First-principles data

Task: estimate the HSE06+D3(BJ) result for PtSe2 (space group No. 166) (pressure: 2 GPa).
Answer: density of states within about 0.2 eV of the Fermi energy 0.044 states/eV per atom

Task: estimate the r2SCAN result for La2Pd2Ge (space group No. 71).
Answer: electron-phonon resistivity at 300 K 49 micro-ohm cm

Task: estimate the r2SCAN result for BeCuAs (space group R-3m).
Answer: volume per atom 14 Å3/atom

Task: estimate the PBEsol result for CuBS2 (space group No. 122) (under uniaxial strain of +1.5% in the [001] direction).
Answer: mean strain normal to the load axis -0.495 %

Q: What does PBEsol give for Li2WO4 (space group No. 227) (remark: without LO-TO splitting)?
A: The ω_max(Γ) is 925 1/cm.

Q: What does PBEsol give for Mn3Pt (space group No. 166)?
A: The density of states within about 0.4 eV of the Fermi energy is 1.336 states/eV per atom, the near-EF spin polarization is 9.62 % and the maximum atom-resolved spin moment is 0.534 μB.
As measured, Mn3Pt (phase not stated) has an ordered moment of 3 μB (for Mn, triangular structure, neutron diffraction).

Task: estimate the r²SCAN+D4 result for Cs4H3Br (space group No. 47).
Answer: calculated VBM–CBM gap 2.9 eV

Task: estimate the PBEsol result for In4NP3 (space group No. 38).
Answer: volume per atom 23 Å3/atom

Q: What does HSE06 give for Hf2NbC3 (space group P-3m1) (-0.8% uniaxial strain along [0001])?
A: The volume per atom is 12 Å3/atom.

Q: What does HSE06 give for SnBr2 (space group C2/m) (at 2 GPa)?
A: The calculated VBM–CBM gap is 2.2 eV.
When SnBr2 (Pnma) at ambient pressure is measured, the band gap is 3.4 eV (powder, 300 K, diffuse reflectance).

Task: estimate the PET-OMat-S (machine-learned potential) result for In5ScN6 (space group No. 157).
Answer: G_Hill 53.96 GPa, VRH Young's modulus 141.0 GPa, C11 198.5 GPa, C12 91.32 GPa, C13 79.94 GPa and C33 193.3 GPa

Q: What does HSE06 give for Pb2Sn3HgTe6 (space group No. 8)?
A: The calculated VBM–CBM gap is 0.0 eV.